Calculations on In substituting for Ge (site 6 of 11) in Ge11Si3 (P1) (1 in 22) with GGA-PBEsol (remark: doubtful) yield a substitution energy of 0.65 eV.
Calculations on a neutral interstitial lithium atom in willemite-II silicon nitride (I-43d, no. 220) (28-atom supercell, referenced to the pure elements) with revPBE (remark: doubtful: it includes the strain energy of another functional's geometry) yield a defect formation enthalpy ΔHf of 4.90 eV.
With r²SCAN, we obtain for a (110) slab of chromium tantalate (I4_1md, no. 109) (7.0 Å thick) an electron affinity of 5.08 eV.
Calculations on C54 titanium disilicide with GGA-PBEsol yield a ΔEf of -0.66 eV/atom. Measurements on it find a formation enthalpy of -42.9 kcal/mol (orthorhombic).
Calculations on ZrTiCu2 (P4/mmm) with EAM (force field) (remark: without LO-TO splitting) yield a highest optical phonon frequency at Γ of 251 1/cm.
Calculations on ordered W0.5Mo0.5N (Pmm2, no. 25) with RPBE yield a DOS within ~0.4 eV of EF of 0.542 states/eV per atom.
With GGA-PBE, we obtain for FeNi2GaN (P4/mmm) a DOS within ~0.4 eV of EF of 0.452 states/eV per atom, a near-EF spin polarization of -3.13 % and a highest spin moment of any atom of 1.849 μ_B.
Calculations on a (001) slab of monoclinic cobalt diantimonide (5.8 Å thick) with r²SCAN yield an electron work function of 4.31 eV.
With MS2, we obtain for ordered Hf0.25Zr0.75N (Pm-3m, no. 221) a ΔEf of -1.87 eV/atom.
Calculations on Pd substituting for Ni in NiSi2 (Fm-3m) (1 in 8) with PET-OMat-S (machine-learned potential) yield a substitution energy of 0.66 eV.
With GGA-PBE, we obtain for yttrium incorporated on the lanthanum sublattice (7-fold site) in orthorhombic lanthanum dititanate (Cmc2_1, no. 36) (1 in every 8 substituted) a substitution energy of -0.16 eV.
Calculations on AlYO3 (P3m1) with HSE06@PBE yield a calculated direct band gap of 4.795 eV.
With PET-MAD-S 1.6 (machine-learned potential), we obtain for AgCu2Sn (Pmmn, no. 59) a lowest zone-centre optic mode frequency (negative when imaginary) of 71.06 1/cm.
With GGA-PBEsol, we obtain for ordered Cd0.5Hg0.5Te (P-4m2, no. 115) a bulk elastic modulus of 42 GPa.
Calculations on a two-dimensional crystal of ordered GeS0.5Se0.5 (P2_1/m, no. 11) (3-layer) with rev-vdW-DF2 (remark: doubtful) yield a cleaving energy of 0.47 J m⁻².
Calculations on a (11-20) slab of ScInO3 (R3c, no. 161) (10.8 Å thick) with r²SCAN yield an IP of 6.81 eV.
Calculations on a (001) slab of FePtSi2 (P2_1, no. 4) (14.0 Å thick) with GGA-PBE (remark: doubtful: it includes the strain energy of another functional's geometry) yield a surface energy of 1.58 J m⁻².
With PET-OMAD-S+D3(BJ) (machine-learned potential), we obtain for a (010) slab of ordered Mg0.25Zn0.75O (Cm, no. 8) (6.6 Å thick) a surface energy of 1.47 J m⁻².
With PET-OMAD-S (machine-learned potential), we obtain for PbGeSi6C6Sn2 (Pm) (remark: doubtful: the cell and its end members may not have kept one structure) an E_mix (ref. GeSi3C3Sn and PbSi3C3Sn, both Pm) of 7.609 meV/atom.
With GGA-PBE, we obtain for a (010) slab of ordered PdGe0.5Si0.5 (Pmc2_1, no. 26) (18.8 Å thick) an avg. NN distance rNN of 2.472 Å, a film thickness t from the outermost nuclear positions of 17.68 Å and a separation of the closest pair of atoms of 2.378 Å.
With LDA, we obtain for the (100) surface of β-Ga2O3 (C2/m) (12.1 Å film) an electron affinity of 5.50 eV. Experiment gives the (100) surface of Ga2O3 (C2/m) an electron affinity of 4 eV (single crystal, (100) face, photoemission spectroscopy).
With r2SCAN+SOC, we obtain for a (110) slab of Heusler TiRu2Al (8.5 Å thick) a calculated E_gap of 0.00 eV.
With GGA-PBEsol, we obtain for the (100) surface of Ga4AlAs5 (Imm2) (6.0 Å film) an avg. NN distance rNN of 2.455 Å, a film thickness t from the outermost nuclear positions of 4.511 Å and a separation of the closest pair of atoms of 2.439 Å.
With GGA-PBE, we obtain for a (110) slab of RuCuAl2 (P4/mmm, no. 123) (4.3 Å thick) a surface energy of 1.64 J m⁻².